First-principles data

BaRuGa₃ [Cm, no. 8]
functional: DFT (r2SCAN)
volume per atom: 22.4 Å^3/atom

LaMg2Sb2 [I4/mmm]
functional: r2SCAN+rVV10
volume per atom: 26.7 Å^3/atom

BeP₂O₆ [P2₁/c, no. 14]
functional: DFT (r2SCAN)
volume per atom: 11.6 Å^3/atom
lab value: volume 11.51 Å³/atom (diffraction)

CuCd(AsO₄)(OH) [Pnma, no. 62]
functional: r2SCAN+U
volume per atom: 11.0 Å^3/atom

C₁₃H₁₄ClN₃O₃ [P-1, no. 2]
functional: r2SCAN+rVV10
volume per atom: 9.1 Å^3/atom

NiCu₁₄Si [Amm2, no. 38]
functional: DFT (r2SCAN)
volume per atom: 11.4 Å^3/atom

La₂AgGa [Fm-3m, no. 225]
functional: DFT (r2SCAN)
volume per atom: 27.6 Å^3/atom

C₂₀H₁₆Cl₄ [P-1, no. 2]
functional: r2SCAN+rVV10
volume per atom: 10.0 Å^3/atom